C1 N2 Se1 Sr6 (P4/mmm, no. 123), using the Sr6CN2Te cell parameters by r2SCAN meta-GGA → computed band gap 0.23 eV
Cd1 Nd1 (Pm-3m, no. 221) by GGA-PBE → density of states within about 0.2 eV of the Fermi level 1.839 states/eV per atom, mean Fermi velocity 2.190 10⁵ m/s, spin polarisation near the Fermi level 69.61 %, largest spin moment on one atom 3.796 μB
Pt1 Ru1 (P-6m2, no. 187), (11-20) biaxial strain, ε = +3% by WC → density of states within about 0.2 eV of the Fermi level 1.531 states/eV per atom, mean Fermi velocity 3.408 10⁵ m/s
Ag1 Au2 N1 (P4/mmm, no. 123) by SevenNet-l3i5 (machine-learned potential) → formation energy 0.74 eV/atom
GaAlNSb (P3m1) by r2SCAN meta-GGA → density 5.064 g/cm³, mean distance to the nearest neighbour 2.117 Å, lattice constant a 3.695 Å, lattice constant c 6.446 Å, mean distance from the Sb site to its 4 nearest neighbours 2.599 Å
Cu2AlGaS4 (I-4), -3% biaxial strain in the (001) plane by DFT-LDA → mean electron effective mass 0.16 m_e
Si2 Sn2 Sr1 Ti1 (Amm2, no. 38) by GGA-PBEsol → volume 22.2 Å³/atom
CuSn3 (Pm-3m) by GGA-PBE → volume 24.4 Å³/atom
MgCuPBr (Pmm2), on the lattice of MgCuPI by r2SCAN meta-GGA → density of states within about 0.2 eV of the Fermi level 0.329 states/eV per atom, mean Fermi velocity 4.178 10⁵ m/s
Fe7 Ni1 (Im-3m, no. 229) by GGA-PBE → net magnetic moment 2.25 μB/atom
Al1 In1 S3 (Cm, no. 8), uniaxial strain ∥ [010]: -3% by PBE+D3(BJ) → longest distance from In to its first shell of neighbours 2.666 Å, mean transverse strain 0.585 %
P-gold monobromide, uniaxial ε_[100] = -2.25%, ε_⊥ = 0 by PBE+D3(BJ) → mean distance to the nearest neighbour 2.495 Å, shortest distance from Br to its first shell of neighbours 2.495 Å, longest distance from Br to its first shell of neighbours 2.495 Å
Cu1 Pd1 Sn8 (C222, no. 21) by PW91 → density of states within about 0.2 eV of the Fermi level 0.426 states/eV per atom
Bi2 Sb4 Se6 Te3, 2D form, under an in-plane biaxial strain of -1.2% by GGA-PBE → ionization energy 5.53 eV
In1 O6 Pb2 Sr1 (Fm-3m, no. 225) by revPBE → formation energy -0.77 eV/atom
Co4GeSi3 (R3), -1% uniaxial strain along [11-20] by r2SCAN meta-GGA → energy relative to the unstrained cell 1.072 meV/atom, uniaxial stress, positive in tension -3.164 GPa
Al1 Ga1 O4 Zn1 (R3m, no. 160), using the ScZnAlO4 cell parameters by GGA-PBEsol → lowest optical phonon at the zone centre (negative if imaginary) 107.2 cm⁻¹
C2 Ge2 Nb1 Si3 (Amm2, no. 38) by r2SCAN meta-GGA → density 4.559 g/cm³, mean distance to the nearest neighbour 2.043 Å, lattice constant a 3.699 Å, lattice constant b 6.176 Å, lattice constant c 11.05 Å, mean distance from the Nb site to its 2 nearest neighbours 2.078 Å
Ge5 Hf1 Nb2 Ta2 (R3m, no. 160) by r2SCAN meta-GGA → volume 18.3 Å³/atom
NbSi4C5 (P3m1) by r2SCAN meta-GGA → lowest optical phonon at the zone centre (negative if imaginary) 47.82 cm⁻¹
zinc germanium dinitride (R3m, no. 160) by PET-MAD-S 1.6 (machine-learned potential) (remark: without LO-TO splitting) → highest zone-center phonon frequency 801 cm-1; vs lab value: ZnGeN2 (Pna21): highest zone-centre phonon 785.9 cm⁻¹ (single crystal, polarized micro-Raman)
iron(III) titanate (Cmc2_1, no. 36), uniaxial ε_[100] = +3%, ε_⊥ = 0 by revPBE → computed smallest direct gap 0.883 eV; vs lab value: unstrained Fe2TiO5 (alloy, Cmcm): smallest direct gap 2.16 eV (diffuse reflectance)
Ga2 K1 Na1 Te4 (I422, no. 97), uniaxial ε_[110] = +2%, ε_⊥ = 0 by HSE06 hybrid DFT → computed band gap 1.12 eV
Ir2 Ta1 W1 (P4/mmm, no. 123) by MACE-MPA-0 (machine-learned potential) → volume 15.5 Å³/atom
Ga1 In2 P3 (I-4m2, no. 119) by GGA-PBE → computed smallest direct gap 0.623 eV
zincblende carborundum, (001) biaxial strain, ε = +0.5% by PBE0 → computed band gap 2.89 eV; vs lab value: unstrained SiC (F-43m): band gap 2.3 eV
Lu3AsSe3 (R3m) by r2SCAN meta-GGA → volume 23.9 Å³/atom
gallium antimonate (P3_121, no. 152) by GGA-PBE → volume 16.3 Å³/atom
Ge1 S6 Si1 Sn1 (Cc, no. 9) by DFT-LDA → volume 22.4 Å³/atom
Co1 F4 Li1 (P2_1/c, no. 14), (001)-layered antiferromagnetic order by HSEsol → net magnetic moment 0.00 μB/atom
Ag1 Se2 Y1 (P2_12_12_1, no. 19) by DFT-LDA (remark: doubtful: it includes the strain energy of another functional's geometry) → formation energy -1.18 eV/atom
zincblende gallium(III) arsenide (F-43m, no. 216), uniaxial strain ∥ [110]: +3% by PBE+D3(BJ) → volume 23.2 Å³/atom; vs lab value: unstrained GaAs (F-43m): volume 22.59 Å³/atom (diffraction)